Computed values

Within SCAN, trigonal ScAl3O6 (P-3m1) is found to have a computed maximum bandgap in the neighbourhood of the Fermi energy of 4.725 eV and a computed energy gap between occupied and unoccupied states of 4.725 eV.
An aluminum-for-silicon substitution (Al_Si) (site 1 of 2) in monoclinic SnSi3O8 (C2/m) (substituted fraction x = 1/9) was studied in PBE+D3(BJ), where its computed maximum bandgap in the neighbourhood of the Fermi energy equals 3.543 eV and its computed energy gap between occupied and unoccupied states equals 0.000 eV.
An arsenic-for-tellurium substitution (As_Te) (next to 2 Bi and 4 Sb) in a sheet of BiSbTe3 (doped with 8.33% arsenic) was studied in HSE06 hybrid DFT, where its computed maximum bandgap in the neighbourhood of the Fermi energy equals 0.726 eV and its computed energy gap between occupied and unoccupied states equals 0.000 eV.
In experiments on unstrained AlAs (F-43m), the band gap is 2.13 eV (indirect). Within PBE0, tetragonal aluminum arsenide (I-4m2) ((001) biaxial strain, ε_∥ = +1.5%) is found to have a computed maximum bandgap in the neighbourhood of the Fermi energy of 2.665 eV and a computed energy gap between occupied and unoccupied states of 2.665 eV.
Within PBE0, a neutral Sc vacancy (site 1 of 2) in Y2Sc3InN6 (C2/m) (24-atom cell) (remark: doubtful: the moment doesn't fit the electron count, so bands are partly filled on this k-mesh) is found to have a computed maximum bandgap in the neighbourhood of the Fermi energy of 1.130 eV, a computed energy gap between occupied and unoccupied states of 0.000 eV, a M_tot per cell of 1.333 μ_B and a maximum local spin moment of 0.353 μ_B.
A neutral Cd-on-Mg antisite in MgCdZnO3 (P3m1) (24-atom cell) was studied in r²SCAN+rVV10, where its computed maximum bandgap in the neighbourhood of the Fermi energy equals 0.775 eV and its computed energy gap between occupied and unoccupied states equals 0.775 eV.
Within DFT (PBEsol), Zr substituting for Ta (site 1 of 2) in LaYTa2O8 (P2) (1 in 4) is found to have a computed maximum bandgap in the neighbourhood of the Fermi energy of 3.942 eV and a computed energy gap between occupied and unoccupied states of 0.000 eV.
Experimentally, AlN (P63mc) has a band gap of 6.1 eV. Within PBE0@PBE, aluminum nitride is found to have a computed maximum bandgap in the neighbourhood of the Fermi energy of 6.263 eV and a computed energy gap between occupied and unoccupied states of 6.263 eV.
Experiment gives WMoS2Se2 (alloy, P63/mmc) an optical gap of 1.74 eV (nanostructure, UV-Vis absorbance). Within DFT-LDA, WMoS2Se2 (P-6m2) is found to have a computed maximum bandgap in the neighbourhood of the Fermi energy of 0.865 eV and a computed energy gap between occupied and unoccupied states of 0.865 eV.
Within r²SCAN+rVV10, hexagonal WMoTe4 (P-6m2) is found to have a computed maximum bandgap in the neighbourhood of the Fermi energy of 0.837 eV and a computed energy gap between occupied and unoccupied states of 0.837 eV.
Within RPBE, Te substituting for P (site 3 of 5) in GaB4P5 (Cm) (1 in 15) is found to have a computed maximum bandgap in the neighbourhood of the Fermi energy of 0.432 eV and a computed energy gap between occupied and unoccupied states of 0.000 eV.
In experiments on PbS0.5Se0.5 (alloy, Fm-3m), the band gap is 0.33 eV (300 K). Within HSE06@PBE, orthorhombic Pb2SSe (Pmm2) is found to have a computed maximum bandgap in the neighbourhood of the Fermi energy of 0.547 eV and a computed energy gap between occupied and unoccupied states of 0.547 eV.